Simulation summary

Ba2FeCu3Ga10 in Cm, external pressure of 2.5 GPa by r2SCAN+rVV10+SOC => computed band gap 0.00 eV
C6H10O3 in P32, external pressure of 8 GPa by evGW@r2SCAN => computed band gap 8.48 eV
manganese ditelluride (MnTe2) in Cmce, (001) plane strained biaxially by -0.8% by r2SCAN+rVV10 => computed band gap 0.00 eV
Xe in P63/mmc, -2.4% biaxial strain in the (0001) plane by HISS => computed band gap 7.84 eV; vs lab value: unstrained Xe (solid): band gap = 9.3 eV (direct)
Sc3GaSe3S3 in R3, using the Sc3InSe3S3 cell parameters by mBJ => computed band gap 1.54 eV
InAl2B2As5 in P1, P1 chemical order, 50% hetero-pairs by hybrid DFT (HSE06) => computed band gap 1.09 eV
cubic PSN by LAK => computed band gap 3.15 eV; vs lab value: Pb2ScNbO6 (alloy, Pm-3m): band gap = 3.2 eV (optical absorption edge)
fcc Fe in Fm-3m, -1.5% uniaxial strain along [110] by MS2 => computed band gap 0.00 eV; vs lab value: unstrained Fe (gamma, Fm-3m): band gap = 0 eV (metallic, no gap)
MgPbSSe in P-6m2, (0001) plane strained biaxially by +0.8% by HSE06@PBE => computed band gap 1.21 eV
C4HN5 in P21/c, (010) plane strained biaxially by +1.6% by DD-r2SCANH => computed band gap 7.00 eV
KCl2 in C2/m by DFT-LDA => computed band gap 2.65 eV
rhombohedral silver bismuth diselenide, external pressure of 1.5 GPa by M11 => computed band gap 4.84 eV; vs lab value: AgBiSe2 (P-3m1) at ambient pressure: band gap = 0.6 eV (at an unstated temperature)